First-principles data

* fcc Pt (110), 9.7 Å thin film: DFT (r2SCAN) vacuum work function 5.23 eV [observed: work function = 5.4 eV ((110) face)]
* tetragonal La<sub>2</sub>Rh<sub>2</sub>Pd (101) [P4/mbm, no. 127], 3.4 Å thin film: hybrid DFT (HSE06) vacuum work function 2.57 eV